DFT-r2SCAN predicts that AgBC4N4 (P-43m) has an absorption edge at α = 10 μm⁻¹ of 4.571 eV, a R at 589 nm of 6.596 %, a RI at 589 nm of 1.691, an imaginary refractive index (589 nm) of 0.000, a RI at 193 nm of 1.591 and an imaginary refractive index (193 nm) of 0.006.

DFT-r2SCAN gives cubic antiperovskite Ca₃GeO (Pm3̄m) ((001) biaxial strain, ε∥ = +3%, ε⊥ = 0) an absorption edge at α = 10 μm⁻¹ of 1.099 eV, a R at 589 nm of 36.07 %, a RI at 589 nm of 3.350, an imaginary refractive index (589 nm) of 1.428, a RI at 193 nm of 1.144 and an imaginary refractive index (193 nm) of 1.576.

Experimentally, unstrained CdKF3 (Pnma) has a refractive index of 1.46 (at 589 nm). evGW0@r2SCAN gives cubic perovskite CdKF₃ (in the unit cell of RbCdF₃) an absorption edge at α = 10 μm⁻¹ of 8.799 eV, a R at 589 nm of 2.573 %, a RI at 589 nm of 1.382, an imaginary refractive index (589 nm) of 0.000, a RI at 193 nm of 1.456 and an imaginary refractive index (193 nm) of 0.000.

In experiments on Mg2GeO4 (Fd-3m), the refractive index is 1.769 (powder, at 589 nm, grain immersion in white light). CAM-B3LYP gives Mg2GeO4 (C2/m) an absorption edge at α = 10 μm⁻¹ of 8.968 eV, a R at 589 nm of 5.701 %, a RI at 589 nm of 1.627, an imaginary refractive index (589 nm) of 0.000, a RI at 193 nm of 1.730 and an imaginary refractive index (193 nm) of 0.000.

AK13 gives MgAsP (C222) (shear strain of +0.75% between the [001] and [010] directions) an absorption edge at α = 10 μm⁻¹ of 2.885 eV, a R at 589 nm of 25.88 %, a RI at 589 nm of 3.071, an imaginary refractive index (589 nm) of 0.007, a RI at 193 nm of 1.972 and an imaginary refractive index (193 nm) of 2.195.

r2SCAN+D3(BJ) gives GaInCl₆ (C2) an absorption edge at α = 10 μm⁻¹ of 4.766 eV, a R at 589 nm of 10.15 %, a RI at 589 nm of 1.935, an imaginary refractive index (589 nm) of 0.000, a RI at 193 nm of 2.234 and an imaginary refractive index (193 nm) of 0.563.

DFT-HSE06 gives MoMgN₂ (P6₃mc) an absorption edge at α = 10 μm⁻¹ of 2.245 eV, a R at 589 nm of 36.41 %, a RI at 589 nm of 4.038, an imaginary refractive index (589 nm) of 0.144, a RI at 193 nm of 2.983 and an imaginary refractive index (193 nm) of 2.462.

LAK gives Al₄InAs₄Sb (I4̄m2) (P = 8 GPa) an absorption edge at α = 10 μm⁻¹ of 3.158 eV, a R at 589 nm of 27.40 %, a RI at 589 nm of 3.197, an imaginary refractive index (589 nm) of 0.027 and a RI at 193 nm of 1.622.

HLE17 predicts that CaSbO₃ (R3̄) (in the unit cell of CaBiO₃) has an absorption edge at α = 10 μm⁻¹ of 2.184 eV, a R at 589 nm of 24.66 %, a RI at 589 nm of 2.945, an imaginary refractive index (589 nm) of 0.273, a RI at 193 nm of 1.723 and an imaginary refractive index (193 nm) of 1.243.

mBJ gives ZnMgC (F4̄3m) an absorption edge at α = 10 μm⁻¹ of 2.814 eV, a R at 589 nm of 26.68 %, a RI at 589 nm of 3.117, an imaginary refractive index (589 nm) of 0.232, a RI at 193 nm of 2.358 and an imaginary refractive index (193 nm) of 2.275.

r2SCANh gives Ge2Bi2S5 (P-3m1) (+1.2% biaxial strain in the (0001) plane) an absorption edge at α = 10 μm⁻¹ of 1.816 eV, a R at 589 nm of 48.31 %, a RI at 589 nm of 5.401, an imaginary refractive index (589 nm) of 0.905, a RI at 193 nm of 0.776 and an imaginary refractive index (193 nm) of 2.021.

r2SCAN+D3(BJ) predicts that Al₂Mg₃P₄ (C2/c) (P = 6 GPa) has an absorption edge at α = 10 μm⁻¹ of 3.093 eV, a R at 589 nm of 28.84 %, a RI at 589 nm of 3.320, an imaginary refractive index (589 nm) of 0.006, a RI at 193 nm of 1.784 and an imaginary refractive index (193 nm) of 2.943.

DD-r2SCANH gives CS₁₄ (R3̄m) an absorption edge at α = 10 μm⁻¹ of 4.814 eV, a R at 589 nm of 13.12 %, a RI at 589 nm of 2.136, an imaginary refractive index (589 nm) of 0.000, a RI at 193 nm of 2.202 and an imaginary refractive index (193 nm) of 1.255.

AK13 gives InWN3 (Pmc21) (+3% biaxial strain in the (001) plane, other dimensions held) an absorption edge at α = 10 μm⁻¹ of 2.120 eV, a R at 589 nm of 36.19 %, a RI at 589 nm of 3.966, an imaginary refractive index (589 nm) of 0.449, a RI at 193 nm of 1.945 and an imaginary refractive index (193 nm) of 1.575.

rev-vdW-DF2 predicts that CN6O (Pnma) has an absorption edge at α = 10 μm⁻¹ of 3.643 eV, a R at 589 nm of 12.53 %, a RI at 589 nm of 2.096, an imaginary refractive index (589 nm) of 0.000, a RI at 193 nm of 1.314 and an imaginary refractive index (193 nm) of 1.746.

When unstrained CdGeP2 (chalcopyrite, I-42d) is measured, the refractive index is 3.15 (at 10600 nm). DFT-r2SCAN predicts that CdGeP₂ chalcopyrite (biaxial ε∥ = +2.4%, (110) plane) has an absorption edge at α = 10 μm⁻¹ of 1.941 eV, a R at 589 nm of 42.17 %, a RI at 589 nm of 4.439, an imaginary refractive index (589 nm) of 1.057, a RI at 193 nm of 1.481 and an imaginary refractive index (193 nm) of 2.419.